{"formula": "chalcopyrite lithium indium telluride", "xc": "DFT-HSE06", "mean atomic volume [Å³/atom]": 33}
{"formula": "Rb₃AlF₆", "sg": "No. 225", "xc": "DFT-PBE", "formation energy [eV per atom]": -3.1}
{"formula": "Li₂CaSn", "sg": "No. 225", "xc": "the RPA on formation and cohesion (on PBEsol's orbitals)", "remark": "from white Sn", "compound formation energy from RPA total energies [eV per atom]": -0.55}
{"formula": "BaFeNiAs2", "sg": "I-4m2", "case": "double counting: fixed, kelvin: 600", "xc": "PBEsol+DMFT at 600 K with a fixed double counting", "magnetic-ion contribution to the states at the poorer edge of the DMFT gap (0 if there is no gap or a wide band sets it) [%]": 0.0}
{"formula": "Ir₂Pt₇B", "sg": "No. 160", "xc": "DFT-r2SCAN", "net spin moment [Bohr magnetons per atom]": 0.0}
{"formula": "Tl₄HgTe₃", "sg": "No. 23", "xc": "r2SCAN+rVV10", "formation energy [eV per atom]": -0.3}
{"formula": "BiPa₄Te₃", "sg": "No. 229", "xc": "DFT-r2SCAN", "mean atomic volume [Å³/atom]": 28}
{"formula": "CaCuF₄", "sg": "No. 140", "xc": "DFT-PBEsol", "maximum hopping amplitude t_max of the frontier d bands [eV]": 0.040, "spread of the on-site energies of the frontier d orbitals [eV]": 0.00, "W (frontier d band) [eV]": 0.42, "dimensionality of the strong-hopping network": 2}
{"formula": "Cs₂PoF₆", "sg": "No. 225", "xc": "DFT-r2SCAN", "mass density [g/cm3]": 4.73, "energy above the convex hull of competing phases [meV per atom]": 50, "cohesive energy E_c [eV per atom]": 3.66}
{"formula": "AgMnCl3", "sg": "R-3", "xc": "r2SCAN+U", "calculated direct gap E_g^dir [eV]": 3.19}
{"formula": "Mg₂FeO₄", "sg": "No. 15", "xc": "r2SCAN+U", "calculated energy band gap [eV]": 1.2}
{"formula": "TlY(CN2)2", "sg": "P-3m1", "xc": "r2SCAN+rVV10", "formation energy [eV per atom]": -0.5}
{"formula": "CaTiSiO5", "sg": "C2/c", "xc": "DFT-PBE", "formation energy [eV per atom]": -3.0, "lab value": "CaTiSiO5 (sphene): formation enthalpy -2596.6 kJ/mol (298.15 K)"}
{"formula": "Na2SO4", "sg": "Fd-3m", "xc": "DFT-r2SCAN", "net spin moment [Bohr magnetons per atom]": 0.0}
{"formula": "CsMn₄SbP₂", "sg": "No. 99", "xc": "r2SCAN+rVV10", "mean atomic volume [Å³/atom]": 23}
{"formula": "epsilon-silver vanadium oxide", "sg": "No. 12", "xc": "r2SCAN+rVV10", "mean atomic volume [Å³/atom]": 12, "lab value": "volume 12.13 Å³/atom (diffraction)"}
{"formula": "Nb2NiOs5", "sg": "Pmmn", "xc": "DFT-r2SCAN", "formation energy [eV per atom]": -0.1}
{"formula": "TlMnO₃", "sg": "No. 12", "xc": "r2SCAN+U", "maximum local magnetic moment [μ_B]": 2.74, "spontaneous magnetization [T]": 0.00, "ferromagnetic stabilization energy relative to the lowest competing magnetic order [meV per magnetic atom]": -8}
{"formula": "CoTeO4", "sg": "P21/c", "xc": "r2SCAN+U", "calculated direct gap E_g^dir [eV]": 1.25, "lab value": "band gap 2.42 eV (dirutile-type monoclinic, optical absorption spectroscopy)"}
{"formula": "AgPb₂Au₃S₄", "sg": "No. 2", "xc": "optB86b-vdW", "calculated energy band gap [eV]": 1.1}
{"formula": "AuCu3-type YSn₃", "xc": "DFT-r2SCAN", "mass density [g/cm3]": 7.14, "energy above the convex hull of competing phases [meV per atom]": 82, "cohesive energy E_c [eV per atom]": 3.87, "N(E_F) [per eV per atom]": 0.60}
{"formula": "ThNiAs₂", "sg": "No. 129", "xc": "DFT-r2SCAN", "mean atomic volume [Å³/atom]": 20}
{"formula": "KSbO₂", "sg": "No. 15", "xc": "r2SCAN+rVV10", "mean atomic volume [Å³/atom]": 18}
{"formula": "CaNiO₃", "sg": "No. 2", "xc": "r2SCAN+U", "mass density [g/cm3]": 4.39}